First-principles data

| Compound | Symmetry | Case | Functional | Remark | Result | observed |
|---|---|---|---|---|---|---|
| ordered In0.2Al0.8N | R3m | - | SevenNet-0 (machine-learned potential) | - | volume 11.7 Å³/atom | - |
| Al2NP | R3m | +2.25% shear strain between [0001] and [1-100] | MACE-MPA-0+D3(BJ) (machine-learned potential) | - | lowest optical phonon at the zone centre (negative if imaginary) 152.0 cm⁻¹ | - |
| ordered W0.75Mo0.25Se1.25Te0.75 | P3m1 | - | LDA | doubtful | mean electron mass 0.41 m_e | - |
| YV6Sn6 | P6/mmm | - | PBE | - | largest spin moment on one atom 0.000 μB | - |
| Ag2Co7Sn2Bi | P3m1 | - | PBE | - | volume 14.6 Å³/atom | - |
| Ag2CuSn | Pm | +2.4% uniaxial strain along [010] | PBE | doubtful | energy relative to the unstrained cell 1.592 meV/atom | - |
| TaSiC2 | P3m1 | -2.4% biaxial strain in the (0001) plane | PET-OMat-S (machine-learned potential) | - | volume 11.9 Å³/atom | - |
| Cd3F2Br4 | I4/mmm | +2.4% biaxial strain in the (001) plane | PBEsol | without LO-TO splitting | top optical phonon 488 cm-1 | - |
| ordered HgS0.5Se0.5 | P3m1 | - | PBEsol+D3 | without LO-TO splitting | top optical phonon 290 cm-1 | - |
| Nb2VN3 | P-3m1 | at 1.5 GPa | PBEsol | - | volume 9.8 Å³/atom | - |
| ordered AlW0.5Mo0.5 | C2/m | -1% biaxial strain in the (001) plane | rev-vdW-DF2 | - | calculated band gap 0.00 eV | - |
| NiAl5 | Amm2 | - | PBEsol | - | calculated band gap 0.00 eV | - |
| Mg2LaNi9 | R-3m | +1% biaxial strain in the (0001) plane | PBEsol | - | net moment 0.18 μB/atom | - |
| InBiSb4Se6Te3 | - | sheet, +4.8% biaxial strain in its plane | PBEsol | - | mean electron mass 0.15 m_e | - |
| wurtzite indium phosphide | - | -3% biaxial strain in the (11-20) plane, other dimensions held | mBJ | - | hole mass (harmonic mean over directions) 0.335 m_e | InP (P63mc): hole mass 0.25 m_e (nanostructure, in the basal plane, magneto-photoluminescence up to 29 T) |
| SnSi2O6 | C2 | - | PBE | - | mean electron mass 0.60 m_e | - |
| δ-niobium nitride | - | - | PBEsol | - | volume 10.5 Å³/atom | volume 10.57 Å³/atom (diffraction) |
| GaAlO3 | R-3 | - | GW (G₀W₀@PBEsol) | - | calculated band gap 6.38 eV | GaAlO3 (alloy, R-3c): band gap 6.45 eV (film, XPS energy-loss onset) |
| FeCoPt | C2/m | +3% biaxial strain in the (100) plane | PBEsol | - | volume 13.0 Å³/atom | - |
| Hf3Ta2 | P3m1 | - | PET-OMAD-S (machine-learned potential) | without LO-TO splitting | top optical phonon 156 cm-1 | - |
| ordered AlAs0.5Sb0.5 | R3m | +3% uniaxial strain along [11-20] | PBE | - | volume 27.2 Å³/atom | - |
| NbWO4 | Cmmm | - | PBEsol | - | lattice constant a 6.982 Å; lattice constant b 7.043 Å; lattice constant c 2.765 Å; density 8.323 g/cm³; mean distance to the nearest neighbour 1.991 Å | - |
| GaNO4 | P3121 | - | LDA | - | volume 9.6 Å³/atom | - |
| ScNbSn4 | F222 | +3% biaxial strain in the (010) plane | PBE | - | calculated band gap 0.00 eV | - |
| Sr3Hf2SnO9 | P-3m1 | - | MACE-MPA-0 (machine-learned potential) | - | volume 14.0 Å³/atom | - |
| Ag2In | P63/mmc | - | r²SCAN | - | density of states within about 0.2 eV of the Fermi level 0.227 states/eV per atom | - |
| BaSrZr2O6 | P4/mmm | +1.2% biaxial strain in the (001) plane | rigid-ion Morse (force field) | - | volume 14.9 Å³/atom | - |
| niobium phosphide (NbP) | I41md | +3% biaxial strain in the (110) plane, other dimensions held | PBE | - | lowest optical phonon at the zone centre (negative if imaginary) 165.3 cm⁻¹ | - |
| Hg6S5Se | P3m1 | - | PBEsol+D3 | doubtful: it includes the strain energy of another functional's geometry | energy of formation -0.25 eV/atom | - |
| CoCuC2 | Amm2 | - | PBE | doubtful | density of states within about 0.2 eV of the Fermi level 0.635 states/eV per atom | - |
| beta-sodium disulfide | - | +1% biaxial strain in the (0001) plane | PBEsol | - | lattice constant a 4.500 Å; lattice constant c 9.995 Å; density 2.086 g/cm³; mean distance to the nearest neighbour 2.522 Å; shortest distance from Na to its first shell of neighbours 2.813 Å; longest distance from Na to its first shell of neighbours 2.961 Å | unstrained NaS (β, Li2O2 type, P63/mmc): a = 4.494, c = 10.228 Å (X-ray diffraction), density 2.05 g/cm³ |
| t-hafnium oxide | - | +4.5% shear strain between [001] and [100] | PBEsol | doubtful | static permittivity 49.1 | unstrained HfO2 (phase not stated): static permittivity 25 (bulk value) |